First-principles data

Formula	Symmetry	Case	Theory	Remark	Calculated lowest direct band-gap energy E_dir [eV]	experimental value
lithium hydrosulfide	Pmc2_1, no. 26	uniaxial [010] strain of -3%, laterally clamped	HSE06@PBE	-	4.559	-
Li2Cu2SnS4	I-42m, no. 121	-	DFT-PBEsol	-	0.303	-
hexagonal lithium antimonide	-	4.5 GPa	PBE+D3	-	1.923	Li3Sb (Fm-3m): smallest direct gap = 3.1 eV (film, optical)
cesium tin(IV) iodide	Fm-3m, no. 225	-2% [001] uniaxial strain	DFT-HSE06	-	0.686	-
zirconium titanate	Cmmm, no. 65	-	RPBE	-	2.288	ZrTiO4 (alloy, Pbcn): band gap = 3.65 eV (diffuse reflectance at room temperature)
MgHgZnS3	P3m1, no. 156	-	DFT-HSE06	-	1.986	-
SnGeSi2Se8	P3, no. 143	-	DFT-r2SCAN	-	0.367	-
In3Ga5Te3Se5	P3m1, no. 156	biaxial ε∥ = +1.5%, (0001) plane	DFT (LDA)	doubtful: the gap is so narrow that the bands may be crossed or inverted	0.064	-
tetragonal LaVO4	I41/amd	+3% biaxial strain in the (100) plane	DFT-HSE06	-	4.447	-
SrMgS2	R-3m, no. 166	uniaxial [11-20] strain of +2%, laterally clamped	LAK	-	4.083	-
tetragonal sodium niobate	P4/mbm, no. 127	biaxial ε∥ = +1%, (110) plane	HSE06@PBE	-	3.717	unstrained NaNbO3 (Pbcm): smallest direct gap = 4.45 eV (295 K, spectroscopic ellipsometry)
Al2SeS	P3m1, no. 156	-	DFT (LDA)	-	2.142	-